Simulation summary

Within PET-OMAD-S+D3(BJ) (machine-learned potential), rhombohedral double perovskite Ba2BiTaO6 (biaxially strained by +1.6% in the (10-10) plane) (remark: doubtful: the cells may differ in a second way, such as a distortion that only some of them made, so their differences needn't come from the stated change) is found to have a volume of 15 Å³/atom. Within DFT-r2SCAN, orthorhombic CsPbBr3 (+2% axial strain along [100] at fixed cross-section) is found to have a hole mass (harmonic mean over directions) of 1.635 m_e, an energy relative to the unstrained cell of 0.734 meV/atom and a uniaxial stress, positive in tension of 0.352 GPa. When unstrained CsPbBr3 (Pnma) is measured, the hole mass is 0.26 m_e (angle-resolved photoelectron spectroscopy). TaNb [Cmmm] was studied in DFT-PBEsol, where its bulk modulus equals 196 GPa. YCo9Si2 [I41/amd, No. 141] was studied in DFT-PBE, where its energy of formation equals -0.3 eV/atom. Within DFT-r2SCAN, rocksalt SnSe is found to have a longitudinal speed of sound in a polycrystal of 3.996 km/s, a transverse speed of sound in a polycrystal of 2.303 km/s and an elastic Debye temperature of 253.1 K. Experimentally, SnSe (Pnma) has a transverse speed of sound of 1250 m/s (ultrasonic pulse echo). Experimentally, SnSe (orthorhombic distorted rock salt, Pnma) has a Debye temperature of 188 K (300 K). Experimentally, SnSe (α, Pnma) has a longitudinal speed of sound of 2717 m/s. RuCuAl2 [Amm2, No. 38] was studied in PET-OMat-S (machine-learned potential), where its bulk modulus equals 152 GPa. Within DFT-PBEsol, a sheet of Sb2O2ClBr (+4.8% uniaxial strain in its plane, at right angles to a shortest lattice vector) is found to have an electron affinity of 4.8 eV. CoV2O3F6 [C2, No. 5] was studied in PBE+U, where its largest spin moment on one atom equals 3.040 μB.